DFT results

r²SCAN gives AgMg2BaSi (Fmm2) a unit-cell parameter a of 6.468 Å, a cell parameter along the b axis of 6.484 Å, a lattice parameter c of 11.99 Å, a theoretical density of 4.253 g/cc, an average distance from each atom to its closest neighbor of 2.871 Å and an average distance between Ag and its 5 nearest neighbours of 2.852 Å.
GGA-PBEsol gives SnFe3 (P63/mmc) a unit-cell parameter a of 5.352 Å, a lattice parameter c of 4.253 Å, a theoretical density of 9.010 g/cc, an average distance from each atom to its closest neighbor of 2.499 Å and a smallest interatomic separation of 2.439 Å. In the lab, it shows a = 5.46, c = 4.36 Å (D0_19, phase stable 760-900 C).
HSE gives substitutional Cr on the Al site (4-fold site) in rhombohedral aluminum carbide (1 in every 36 substituted) a unit-cell parameter a of 3.331 Å, a lattice parameter c of 25.00 Å, a mean dopant-site bond length (CN = 4) of 2.042 Å and a relative variation of the volume per atom of 0.203 %.
r²SCAN gives Ga2Zn6Y (P4/mmm) a unit-cell parameter a of 4.036 Å and a lattice parameter c of 8.989 Å.
r²SCAN gives orthorhombic dichromium boride a unit-cell parameter a of 4.189 Å, a cell parameter along the b axis of 7.293 Å, a lattice parameter c of 14.51 Å, a theoretical density of 6.882 g/cc, an average distance from each atom to its closest neighbor of 2.154 Å and a smallest interatomic separation of 2.103 Å. As measured, it has a = 4.261, b = 7.402, c = 14.704 Å (powder, X-ray diffraction, on the paper's own axes) and a density of 6.58 g/cm³ (orthorhombic, theoretical density).
r²SCAN predicts that substitutional Hg on the In site in AlInSc4N6 (P3m1) (1 in every 4 substituted) has a unit-cell parameter a of 3.166 Å, a lattice parameter c of 15.39 Å, a mean dopant-site bond length (CN = 6) of 2.382 Å and a relative variation of the volume per atom of 0.584 %.
r²SCAN gives substitutional Hg on the Al site (site 1 of 5) in titanium trialuminide (I4/mmm) (8.33% Hg-doped) a unit-cell parameter a of 3.865 Å, a lattice parameter c of 34.10 Å, a mean dopant-site bond length (CN = 12) of 2.848 Å and a relative variation of the volume per atom of 2.097 %.
r²SCAN predicts that WTa (Fd-3m) has a unit-cell parameter a of 6.448 Å, a theoretical density of 18.07 g/cc, an average distance from each atom to its closest neighbor of 2.792 Å and a smallest interatomic separation of 2.792 Å.
HSE predicts that silica (C2/c) has a unit-cell parameter a of 13.98 Å, a cell parameter along the b axis of 5.002 Å and a lattice parameter c of 8.856 Å.
r²SCAN predicts that GaCu3Sr4 (Pmm2) has a unit-cell parameter a of 4.466 Å, a cell parameter along the b axis of 4.582 Å and a lattice parameter c of 11.31 Å.
r²SCAN gives monoclinic yttrium niobate a unit-cell parameter a of 7.079 Å, a cell parameter along the b axis of 10.98 Å, a lattice parameter c of 5.092 Å, a theoretical density of 5.527 g/cc, an average distance from each atom to its closest neighbor of 1.953 Å and a lattice parameter β (conventional cell) of 131.7 °. Experiment gives it a = 7.645, b = 10.999, c = 5.317 Å (structure refinement by Weitzel & Schröcke, on the paper's own axes) and a density of 5.57 g/cm³ (β-fergusonite, calculated from cell).
GGA-PBEsol gives weissbergite (thallium antimony sulfide) (P-1) a unit-cell parameter a of 6.062 Å, a cell parameter along the b axis of 6.274 Å and a lattice parameter c of 11.68 Å. In experiments on it, a = 6.123, b = 6.293, c = 11.838 Å (on the paper's own axes).